{"compound": "rhombohedral InGaB5Sb7", "space_group": "R3m", "method": "DFT-PBEsol", "formation energy [eV/atom]": 0.39}
{"compound": "Ga3Al3As2Sb4", "space_group": "P3m1", "system": "-1.6% biaxial strain in the (10-10) plane", "method": "DFT (LDA)", "theoretical band gap [eV]": 0.00}
{"compound": "monoclinic Cu2MgGeS2Te2", "space_group": "C2", "method": "hybrid DFT (HSE06)", "theoretical band gap [eV]": 1.41}
{"compound": "orthorhombic BaIr2Tl5", "space_group": "Immm", "method": "MACE-MPA-0 (machine-learned potential)", "volume [Å³/atom]": 26.9}
{"compound": "ZrFe2Sn", "space_group": "Fm-3m", "method": "HSEsol", "theoretical band gap [eV]": 1.63}
{"compound": "orthorhombic SrAu2GeTe4", "space_group": "I222", "method": "AM05", "remark": "doubtful: it includes the strain energy of another functional's geometry", "formation energy [eV/atom]": -0.37}
{"compound": "tetragonal Ti2IrRhCo2Al2", "space_group": "P-4m2", "method": "TM", "magnetic moment [μB/atom]": 0.25}
{"compound": "1T-SnSe2", "space_group": "P-3m1", "method": "r2SCAN+D3(BJ)", "elastic Debye temperature [K]": 205.1, "experiment": "Debye temperature 180 K (1T, CdI2-type, powder, calorimetric, low-temperature heat capacity)"}